According to GFN1-xTB (tight binding), In2AlP3 (space group P3m1) (+0.8% uniaxial strain along [0001]) has a strain-induced change in total energy of 0.441 meV/atom and a uniaxial stress σ (positive in tension) of 0.749 GPa.

According to PBEsol, Heusler Ni₂MnIn has a net spin moment of 1.0 μB/atom. Experiment gives Ni2MnIn (Fm-3m) a saturation moment per atom of 1.085 μB (low-temperature magnetization).

According to PBEsol, TaNb2Se6 (space group C2/m) has a density of states within about 0.2 eV of the Fermi energy of 0.435 states/eV per atom.

According to r2SCAN, HfZrGe2O8 (space group Cm) (remark: doubtful) has a m_h* (harmonic average over directions) of 4.463 m₀.

At the MS2 level, Ta₂Mo₃Co₃ (space group Amm2) shows a computed VBM–CBM gap of 0.0 eV.

According to PBE, NaH₆TeO₆F (space group R3) has an electron band mass of 0.73 m₀.

At the PBE level, MgCd₇Se₃Te₅ (space group Cm) (+1% uniaxial strain along [010]) shows a volume per atom of 34 Å³ per atom.

According to r2SCAN, CdFe₂O₄ (cadmium iron oxide) (space group I4₁/amd) has a formation energy from the elements of -1.5 eV per atom. In the lab, CdFe2O4 (Fd-3m) shows a formation enthalpy of -1069.8 kJ/mol.

At the PET-OMat-S (machine-learned potential) level, Rb₂SrPbBr₆ (space group P2₁/c) (-3.6% uniaxial strain along [100], other dimensions held) shows a strain-induced change in total energy of 4.675 meV/atom and a uniaxial stress σ (positive in tension) of -1.055 GPa.

At the r2SCAN+SOC level, HfZrMo₄N₆ (space group P312) shows a computed VBM–CBM gap of 0.0 eV.

At the PBEsol level, Cd₂SSe (space group P3m1) (+1.5% biaxial strain in the (0001) plane) shows a minimum optical phonon frequency ω_min at the Γ point (imaginary modes negative) of 37.88 cm-1.

At the PBEsol level, Mn₂PCl (space group P3m1) (spins alternating (0001) planes) shows a computed VBM–CBM gap of 0.0 eV.